Simulation summary

When PtGa4 [Ccce] is calculated with PET-OMat-S (machine-learned potential) (remark: doubtful: it relaxed to a cell whose proportions differ from the given one's by over 8%), the atomic volume is 19.2 Å³ per atom.
We ran PET-OMat-S (machine-learned potential) on NbIrGe [Pnma, #62] and found that its atomic volume is 15.9 Å³ per atom. Experiment gives it a volume of 15.52 Å³/atom (diffraction).
When NiAuSn2 [P-3m1, #164] is calculated with MACE-MPA-0 (machine-learned potential), the atomic volume is 20.4 Å³ per atom.
When Au4N3Cl3 [C2, #5] is calculated with DFT (PBE), the atomic volume is 19.5 Å³ per atom.
When K2BiNbO6 [Fm-3m] is calculated with MACE-MPA-0+D3(BJ) (machine-learned potential), the atomic volume is 14.1 Å³ per atom.
We ran PET-OMat-S (machine-learned potential) on Sr2InPO6 [Fm-3m, #225] and found that its atomic volume is 11.8 Å³ per atom.
We ran MACE-MPA-0 (machine-learned potential) on La4Pb3 [I-43d, #220] and found that its atomic volume is 34.6 Å³ per atom. Experimentally, La4Pb3 (I-43d) has a volume of 33.81 Å³/atom (diffraction).
We ran r2SCAN meta-GGA on YScAl2O6 [Imm2, #44] and found that its atomic volume is 9.8 Å³ per atom.
When CuInTe2 (copper indium telluride) [C2/m, #12] is calculated with DFT (PBE), the atomic volume is 25.4 Å³ per atom. In the lab, CuInTe2 (I-42d) shows a volume of 29.33 Å³/atom (diffraction).
We ran EAM (force field) on FeNi6 [C2/m] and found that its atomic volume is 11.0 Å³ per atom.
When AgCuIn4 [I422, #97] is calculated with DFT (PBEsol), the atomic volume is 20.4 Å³ per atom.
When Sn8Sb4Br3Cl [R-3m, #166] is calculated with DFT-LDA, the atomic volume is 29.3 Å³ per atom.